Calculated properties

- GaP (gallium phosphide) in P3m1, Si atom occupying a Ga lattice site (Si_{Ga}), doped at 1 in 18, biaxially strained by +0.75% in the (0001) plane: PBE a 3.909 angstrom, cell length c 6.323 angstrom, ⟨d⟩ from the doped site to its 4 NNs 2.305 angstrom, change in cell volume per atom -0.800 %
- AcH2 in Fm-3m, (111) surface, 16.9 Å film: PBEsol calculated bandgap energy 0.00 eV
- TiS2 in P-3m1, sheet, 3 layers: r²SCAN+rVV10 ionisation energy 6.08 eV
- Fe₃Co₂Pt in P2/m, (100) slab, 19.0 Å slab: PBE magnetization M 2.07 μ_B/atom
- PbGeSe₂, ultrathin sheet: HSE06 (remark: doubtful) ionisation energy 5.24 eV
- Bi₂SbGaTe₆ in Cm: r²SCAN+rVV10 (remark: doubtful: so small a gap may close between the k-points) calculated bandgap energy 0.03 eV
- TiGe₃As₄O₂ in P1: PBE (remark: doubtful) average high-frequency dielectric constant 16.20, directionally averaged long-wavelength refractive index 4.026
- Pb₄SnSe₅ in R3̄m, (010) slab, 4.3 Å slab: PBE (remark: doubtful: it includes the strain energy of another functional's geometry) surface energy σ 0.17 J/m²
- LaCoSi in P4/nmm, (100) slab, 10.1 Å slab: vdW-DF-C09 magnetization M 0.00 μ_B/atom
- Ge₂Si in C2/m: PBE smallest separation between two non-hydrogen atoms 2.367 angstrom
- WMo₂VS₆O₂ in Cm: rVV10 (remark: doubtful: it includes the strain energy of another functional's geometry) mixing energy relative to WMo₂VS₈ and WMo₂VO₈ in the Cm structure 29.19 meV per atom
- C40 niobium disilicide in P6₄22: MACE-MPA-0 (machine-learned potential) V/N 14.7 Å³/atom [experimental value: volume = 14.60 Å³/atom (diffraction)]
- Zn₄Se₃O in Amm2: SevenNet-l3i5 (machine-learned potential) E_form -0.73 eV per atom
- Si₂CGe in P6₃mc, P atom occupying a C lattice site (P_{C}), substitution level 1/8: r2SCAN (remark: doubtful: it includes the strain energy of another functional's geometry) substitution energy E_sub -0.70 eV
- beta-diniobium nitride in P3̄1m, (112̄0) slab, 7.8 Å slab: LDA mean nearest-neighbour distance 2.085 angstrom, z_max − z_min of the slab's atomic positions 6.513 angstrom, minimum interatomic distance 2.051 angstrom
- SrSi₂ (strontium disilicide), (001)-oriented film, ~8 Å thick: HSE06 calculated bandgap energy 0.00 eV